First-principles data

PBE gives L21 VCo2Sn an average volume per atom of 13.6 Å^3/atom. In the lab, it shows a volume of 13.37 Å³/atom (diffraction).
PET-OMat-S (machine-learned potential) gives a neutral C-site vacancy (site 4 of 5) in SnSi4C5 (space group R3m, no. 160) (30-atom supercell, referenced to the pure elements) an E_f of 3.76 eV.
PET-OMat-S (machine-learned potential) gives a Sb atom occupying a Sn lattice site (site 3 of 3) in Sn3Ge2SiN8 (space group Pm, no. 6) (1 of 9 replaced) an energy of substitution of 1.36 eV.
MACE-MPA-0 (machine-learned potential) gives Mn3Ir (space group P63/mmc) an average volume per atom of 11.8 Å^3/atom.
PBE gives MoSeTe (space group P-6m2, no. 187) a theoretical largest Eg near the Fermi energy of 0.321 eV and a theoretical energy gap between occupied and unoccupied states of 0.321 eV.
r2SCAN gives CaF2-type nickel disilicide a density of states at the Fermi level of 0.270 states/eV per atom and a mean Fermi speed of 6.620 10⁵ m/s.
r2SCAN gives a sheet of Sn3Te2Se4 an average nearest-neighbor distance of 2.757 angstrom, a vertical distance between the top and bottom atoms of 3.567 angstrom, a lattice parameter a of 3.947 angstrom, a b-axis lattice constant of 20.39 angstrom and a mean separation ⟨d⟩ between tellurium and its 3 closest neighbors of 2.924 angstrom.
LDA gives L12 Fe3Pt (space group Pm-3m, no. 221) a density of states N(E) averaged over approximately EF ± 0.2 eV of 1.289 states/eV per atom, a degree of spin polarisation around EF of -34.53 % and a largest local magnetic moment (spin contribution) of 2.549 μB. As measured, it has an ordered moment of 2.7 μB (for Fe).
HSE06@PBE gives a (10-10) slab of hexagonal gallium nitride (11.2 Å thick film) a theoretical band-gap energy of 2.64 eV. Experiment gives bulk GaN (wurtzite, P63mc) a band gap of 3.4 eV (optical).
SCAN gives a sheet of BiSbI6 a CBM depth below vacuum of 3.91 eV.
r2SCAN gives YTaSi2 (space group Pmc2_1, no. 26) a density of states N(E) averaged over approximately EF ± 0.2 eV of 0.243 states/eV per atom.
LDA predicts that a neutral As vacancy in wurtzite AlAs (space group P63mc) (36-atom cell) has a theoretical largest Eg near the Fermi energy of 0.637 eV and a theoretical energy gap between occupied and unoccupied states of 0.000 eV. When undoped AlAs (zincblende, F-43m) is measured, the band gap is 2.13 eV (300 K, indirect).
PBE gives a La atom occupying a Sr lattice site in SrZnNF (space group P4/nmm, no. 129) (25% La doping) a theoretical largest Eg near the Fermi energy of 1.456 eV and a theoretical energy gap between occupied and unoccupied states of 0.000 eV.
PBEsol predicts that a (010) slab of indium monoselenide (space group Pnnm, no. 58) (22.1 Å thick film) has an average nearest-neighbor distance of 2.676 angstrom, a slab thickness between the outermost nuclei of 19.35 angstrom and a smallest interatomic separation of 2.643 angstrom.
r2SCAN gives a neutral P-site vacancy (next to 2 Al and 2 Ga) in Ga4AlP5 (space group Imm2, no. 44) (supercell of 30 atoms) (remark: doubtful: the moment doesn't fit the electron count, so bands are partly filled on this k-mesh) a net spin magnetisation per cell of 0.574 μB and a largest local magnetic moment (spin contribution) of 0.054 μB.
PBEsol gives vacancy-ordered double perovskite cesium hexachlorostannate an ε∞ (isotropic average) of 2.991, a long-wavelength index of refraction (isotropic average) of 1.730 and a double refraction (ne − no) of 0.000. Experimentally, it has a refractive index of 1.672 (powder, at 589 nm, grain immersion in white light).
PBEsol gives a neutral native Ti interstitial in BaTi2As2O (space group P4/mmm, no. 123) (supercell of 24 atoms) a density of states N(E) averaged over approximately EF ± 0.4 eV of 0.688 states/eV per atom.
WC predicts that InCu3O2 (space group R-3m) (remark: without LO-TO splitting) has a top zone-centre optical mode of 603 cm-1.
MACE-MPA-0 (machine-learned potential) gives a neutral Mg-site vacancy (site 3 of 3) in Mg5ZnO6 (space group C2/m, no. 12) (24-atom supercell, referenced to the pure elements) an E_f of 7.14 eV.
LDA gives the (010) surface of Ge2SiN4 (space group P21/m) (7.6 Å film) an ionization energy of 5.99 eV.
LDA gives TaPbS2 (space group P-6m2, no. 187) (remark: doubtful) a density of states N(E) averaged over approximately EF ± 0.4 eV of 0.287 states/eV per atom.
PBEsol predicts that a Pt atom occupying a Co lattice site in TaCo2 (space group Fd-3m, no. 227) (1 of 16 replaced) (remark: doubtful) has a net spin magnetisation per cell of 3.882 μB.
revTPSS predicts that a Zr atom occupying a Hf lattice site (next to 2 C and 4 N) in Hf3C2N (space group I4/mmm, no. 139) (1 of 15 replaced) (remark: doubtful: it includes the strain energy of another functional's geometry) has an energy of substitution of 0.09 eV.
PBE predicts that an In atom occupying a Sn lattice site (site 2 of 2) in SnGe2 (space group P3m1, no. 156) (1 of 8 replaced) has a density of states N(E) averaged over approximately EF ± 0.4 eV of 0.131 states/eV per atom.